First-principles data

We ran HSE on LaTi2InC in P4/mmm and found that its V/N is 20.3 Å³/atom.
When CrAl3 in I4/mmm is calculated with HSE (remark: not the ground state; doubtful), the V/N is 15.2 Å³/atom.
We ran SCAN on Cs2PbBrI3 in Immm ((001) in-plane biaxial strain of -0.8%) and found that its calculated smallest valence-to-conduction band gap at the same k-point is 2.037 eV.
When ZnVF6 in P312 (cell parameters taken from ZnNbF6) is calculated with r²SCAN+rVV10, the maximum atom-resolved spin moment is 0.858 μB.
We ran GGA-PBEsol on LuBS3 in C2/m and found that its v_t (polycrystal) is 2.852 km/s and its Debye temperature from elastic constants is 368.1 K.
As measured, LiCu2Si (Fm-3m) has a volume of 12.04 Å³/atom (diffraction). When LiCu2Si in Fm-3m is calculated with AM05, the V/N is 11.5 Å³/atom.
We ran DSH on SrBiAsO6 in P312 (+1.2% biaxial strain in the (0001) plane) and found that its calculated smallest valence-to-conduction band gap at the same k-point is 4.667 eV.
We ran r²SCAN on TaMoAs2 in Imm2 ((100) in-plane biaxial strain of -1%) and found that its cell parameter a is 3.403 angstrom, its length of lattice vector b is 3.394 angstrom, its unit-cell edge length c is 11.47 angstrom, its ρ is 10.70 g/cm3, its mean nearest-neighbor separation is 2.571 angstrom and its minimum distance from As to its nearest neighbors is 2.563 angstrom.
When Cu2GaBTe3Se in P1 is calculated with r²SCAN, the V/N is 23.1 Å³/atom.
When Hg3SSeTe in Cm is calculated with Stillinger-Weber (force field), the incompressibility is 52 GPa.
When RbF2 in I4/mmm is calculated with r²SCAN+D3(BJ)-ATM (remark: doubtful: the average over energy may be far from the value at the Fermi level itself, and can even change the other way), the DOS within ~0.4 eV of E_F is 0.864 states/eV per atom.
When KCuH2 in C2/m (+3% [001] uniaxial strain, lateral dimensions fixed) is calculated with PET-MAD-S 1.6+D3(BJ) (machine-learned potential), the strain-induced change in total energy is 1.960 meV atom⁻¹ and the σ (uniaxial, tension positive) is 1.325 GPa.
We ran r²SCAN on NaLi2LaP2 in P-3m1 and found that its average electron effective mass is 0.49 mₑ.
When NaLiCdO2 in P3m1 is calculated with GGA-PBEsol (remark: without LO-TO splitting), the highest Γ-point phonon frequency is 490 cm⁻¹.
We ran GGA-PBEsol on Na2MgGeTe4 in I-4 (remark: doubtful) and found that its static k value is 13.9.
When CuNi3In4 in Im-3m is calculated with r²SCAN, the ρ is 9.413 g/cm3, the mean nearest-neighbor separation is 2.715 angstrom, the cell parameter a is 6.271 angstrom and the avg. NN distance at the Cu site (8 neighbors) is 2.715 angstrom.
When Ti4CO in P2/m is calculated with GGA-PBEsol, the DOS within ~0.2 eV of E_F is 0.929 states/eV per atom.
We ran r²SCAN+D3(BJ) on In2BiSbS2 in Cm (uniaxial strain ε = -2% along [010]) and found that its cell parameter a is 12.27 angstrom, its length of lattice vector b is 3.956 angstrom, its unit-cell edge length c is 7.915 angstrom, its ρ is 5.835 g/cm3, its mean nearest-neighbor separation is 2.637 angstrom and its minimum distance from In to its nearest neighbors is 2.547 angstrom.
We ran BLYP on Co2SiGe2 in P-3m1 and found that its V/N is 14.4 Å³/atom.
We ran HISS on AgCuHgGeSe4 in I-4 and found that its calculated VBM–CBM gap is 0.94 eV.
When La6Sb3Se2S in C2/m (uniaxial strain ε = -3% along [010]) is calculated with r²SCAN, the DOS within ~0.4 eV of E_F is 0.434 states/eV per atom, the strain-induced change in total energy is 14.97 meV atom⁻¹ and the σ (uniaxial, tension positive) is -5.380 GPa.
When HfGe3S2Se6 in Pm is calculated with BEEF-vdW, the formation energy per atom is -0.41 eV per atom.
When alpha-molybdenum monoboride (+0.75% shear deformation between [110] and [001]) is calculated with r²SCAN, the DOS within ~0.2 eV of E_F is 0.320 states/eV per atom, the strain-induced change in total energy is 0.409 meV atom⁻¹ and the τ is 1.697 GPa.
When kotulskite (palladium monotelluride) (uniaxial strain ε = -1.2% along [1-100]) is calculated with GGA-PBEsol, the DOS within ~0.2 eV of E_F is 0.505 states/eV per atom, the Fermi velocity averaged over the Fermi surface is 5.882 10⁵ m/s, the strain-induced change in total energy is 0.630 meV atom⁻¹ and the σ (uniaxial, tension positive) is -0.781 GPa.
We ran MACE-MPA-0 (machine-learned potential) on La2HfZrO7 in Cm and found that its incompressibility is 93 GPa.
When Ta2Si3C4Ge in I-4m2 (-4.5% biaxial strain in (110), no Poisson relaxation) is calculated with LDA, the DOS within ~0.2 eV of E_F is 0.518 states/eV per atom.
When MgTa2O6 (magnesium tantalate) in P42/mnm (+1.6% [110] uniaxial strain, lateral dimensions fixed) is calculated with MACE-MPA-0+D3(BJ) (machine-learned potential), the strain-induced change in total energy is 3.396 meV atom⁻¹ and the σ (uniaxial, tension positive) is 5.751 GPa.
When HfTiZnIn in P4mm is calculated with r²SCAN, the formation energy per atom is -0.21 eV per atom.
Measurements on ZnO (P63mc) find a volume of 11.90 Å³/atom (293 K, diffraction). We ran GGA-PBEsol on ZnO in P42/mnm and found that its V/N is 12.3 Å³/atom.
We ran r²SCAN on CsKP2O4 in C2 and found that its calculated smallest valence-to-conduction band gap at the same k-point is 3.252 eV.
We ran r²SCAN on IrPt2Cu in Pmmm and found that its V/N is 14.2 Å³/atom.
When GaS (P63/mmc) is measured, the smallest direct gap is 2.79 eV (powder, diffuse reflectance). We ran PBE0-1/3 on beta-gallium(II) sulfide and found that its calculated smallest valence-to-conduction band gap at the same k-point is 4.086 eV.